Simulation summary

Cs2Pb2O3 (space group R-3m) was studied in hybrid DFT (HSE06), where its calculated minimum direct band gap equals 2.093 eV and its reciprocal of the direction-averaged inverse hole effective mass equals 0.334 mₑ.

Within MVS, C1 O2 (space group C2, No. 5) (-2% biaxial strain in the (001) plane) is found to have a calculated minimum direct band gap of 9.086 eV.

Within r2SCAN+D3(BJ)-ATM, Hf1 N2 Y1 (space group R-3m, No. 166) is found to have a calculated E_g of 0.0 eV.

Measurements on SrO (Fm-3m) find a volume of 14.99 Å³/atom (diffraction). Within DFT (PBEsol), SrO (space group P63/mmc) is found to have a cell volume per atom of 17 A^3/atom.

Within DFT (r2SCAN), Al4 Cu1 Mo1 (space group I4/mmm, No. 139) (on the lattice of TiCuAl4) is found to have an average nearest-neighbor distance of 2.634 Å and an average Mo-site bond length (10 nearest neighbors) of 2.654 Å.

Experiment gives unstrained TiO2 (Pnma) a volume of 11.43 Å³/atom (diffraction). ramsdellite TiO₂ (space group Pnma, No. 62) (+2.4% biaxial strain in the (100) plane) was studied in DFT (r2SCAN), where its cell volume per atom equals 12 A^3/atom.

BaGeP (space group P-6m2) was studied in PET-MAD-S 1.6 (machine-learned potential), where its enthalpy of formation equals -0.7 eV/atom.

Be1 Cd3 S2 Te2 (space group Fmm2, No. 42) was studied in DFT (r2SCAN) (remark: doubtful), where its average high-frequency dielectric constant equals 6.648 and its n_avg (long-wavelength limit, mean over directions) equals 2.578.

Within DFT (r2SCAN), Se6 Te1 Zn7 (space group R3m, No. 160) is found to have an enthalpy of formation of -0.8 eV/atom.

AgY2 (space group P4/mmm) was studied in DFT (r2SCAN), where its cell volume per atom equals 27 A^3/atom.

WSi3C4 (space group Amm2) was studied in PET-OMAD-S (machine-learned potential), where its lowest zone-centre optic mode frequency (negative when imaginary) equals 126.4 cm⁻¹.

Within DFT (PBEsol), Cd4S3Te (space group Amm2) is found to have an enthalpy of formation of -0.5 eV/atom.

In experiments on Pb1 Te1 (Fm-3m), the Poisson's ratio is 0.256 (isotropic average of measured elastic constants). In experiments on Pb1 Te1 (NaCl type, Fm-3m), the longitudinal speed of sound is 2900 m/s and the transverse speed of sound is 1600 m/s. In experiments on Pb1 Te1 (phase not stated), the Debye temperature is 136 K (100 K). Within DFT (PBEsol), Pb1 Te1 (space group P6₃/mmc, No. 194) is found to have a second-order elastic constant C44 of 38.49 GPa, an isotropic Poisson ratio (VRH) of 0.295, a polycrystalline longitudinal sound velocity of 2.915 km/s, a polycrystalline shear wave velocity of 1.573 km/s and a Debye temperature from elastic constants of 161.4 K.

Within DFT (r2SCAN), Co1 Ir1 Nb1 Si2 (space group I-4m2, No. 119) (remark: without LO-TO splitting) is found to have a maximum zone-center phonon frequency (no LO-TO splitting) of 581 cm⁻¹.

Within hybrid DFT (HSE06), In2 N6 Sc3 Y1 (space group P3m1, No. 156) (+4.5% biaxial strain in the (10-10) plane) is found to have a cell volume per atom of 13 A^3/atom.

Mg1 Si1 Te4 Tl2 (space group I-42m, No. 121) was studied in AM05 (remark: without LO-TO splitting), where its maximum zone-center phonon frequency (no LO-TO splitting) equals 337 cm⁻¹.